* cubic perovskite RbZnF₃ (space group Pm3̄m, #221): PBE+D3(BJ) computed smallest direct gap 4.986 eV
* CuAu-ordered GaAlAs₂: r²SCAN computed smallest direct gap 1.572 eV
* ScKH2F2 (space group R3m): rev-vdW-DF2 computed smallest direct gap 3.409 eV
* w-BN (space group P63mc), -2.4% uniaxial strain along [1-100]: HSE06@PBE computed smallest direct gap 9.882 eV [measured: BN (hexagonal (layered), P63/mmc): smallest direct gap = 6.42 eV (film, 300 K, photocurrent excitation spectroscopy)]
* Sc3GaO6 (space group R3), on the lattice of In3GaO6: GLLB-SC computed smallest direct gap 6.622 eV
* cubic BaTiO3 (space group Pm-3m), +1.2% biaxial strain in the (111) plane: GW (G0W0@PBEsol) computed smallest direct gap 3.077 eV [measured: unstrained BaTiO3 (Pm-3m): band gap = 3.41 eV (thermal gap from high-temperature equilibrium conductivity (above 600 C), conductivity minimum vs PO2)]
* GeZr₃O₈ (space group I4/mmm, #139): HSE (remark: doubtful: the step to a band edge, which was taken from another method's bands, may not hold here) computed smallest direct gap 1.147 eV
* ScGaN2 (space group C2), on the lattice of ScInN2: r2SCANh computed smallest direct gap 2.160 eV
* Cd₂SSe (space group R3m, #160): r2SCAN+D4 computed smallest direct gap 1.062 eV
* InGa₂BN₄ (space group P3m1, #156): GGA-PBE computed smallest direct gap 0.883 eV
* Ba₃AsPO₈ (space group R3m, #160), ε = +4.5% along [0001], all other strain components zero: HSE06@PBE computed smallest direct gap 6.293 eV
* Na₃TaS₄ (space group P4̄3m, #215): WC computed smallest direct gap 3.405 eV
* Ge₄Si (space group I4̄m2, #119): HSEsol computed smallest direct gap 0.881 eV [measured: Si0.2Ge0.8 (hexagonal (lonsdaleite, 2H) random alloy, P63/mmc): band gap = 0.57 eV (nanostructure, 4 K, photoluminescence)]
* ZnSiN2 (space group P3m1), at 9 GPa: GW (G0W0@PBEsol) computed smallest direct gap 2.090 eV
* SnSiO₄ (space group P2₁/c, #14), -1% axial strain in the [100] direction: GGA-PBEsol computed smallest direct gap 2.122 eV
* CdHgZr₂S₆ (space group R32, #155), (0001)-plane biaxial strain: +0.8%: r²SCAN computed smallest direct gap 1.469 eV
* Sn₂GeMgO₄, two-dimensional structure, +0.8% uniaxial strain along the shortest lattice vector: r2SCAN+rVV10 computed smallest direct gap 2.697 eV
* anatase-type SnO₂: HSE03 computed smallest direct gap 3.715 eV [measured: SnO2 (tetragonal, P42/mnm): band gap = 3.6 eV]
* LiI (space group Fm-3m), at 2 GPa: B3LYP computed smallest direct gap 6.144 eV [measured: LiI (Fm-3m) at ambient pressure: band gap = 5.9 eV]
* PtSn₃S₅Se₃ (space group Pm, #6): r2SCANh computed smallest direct gap 1.428 eV
* NaLiS₂ (space group P3m1, #156): PBE+D3(BJ) computed smallest direct gap 1.236 eV
* MgZn2O3 (space group P3m1), P3m1 order with 33% unlike pairs: HSE06@PBE computed smallest direct gap 3.089 eV [measured: MgZn2O3 (alloy, P63mc): band gap = 3.99 eV (film, optical transmission)]
* 2H-WSSe: GW (G0W0@LDA) (remark: doubtful) computed smallest direct gap 2.136 eV [measured: WSSe (alloy, P63/mmc): optical gap = 1.77 eV (1 layer, micro-photoluminescence peak)]
* Ag5BiS4Cl2 (space group Amm2): GGA-PBE (remark: doubtful: the gap is so narrow that the bands may be crossed or inverted) computed smallest direct gap 0.113 eV